Calculated properties

Measurements on HgTe (F-43m) find a band gap of 0 eV (a semimetal, at an unstated temperature).
Task: estimate the DD-r²SCANH with spin-orbit coupling result for mercury telluride (P3221).
Answer: computed band gap 0.9 eV

Task: estimate the DFT (r2SCAN) result for NdU2Ni9 (R-3m).
Answer: bulk modulus 156 GPa

Q: What does DFT (r2SCAN) give for a Sc2Ir2O7(110) slab (Fd-3m)?
A: The surface energy is 1.8 J/m².

Task: estimate the DFT (r2SCAN) result for Y2Cu2Sn (P4/mbm).
Answer: volume 21 Å³ per atom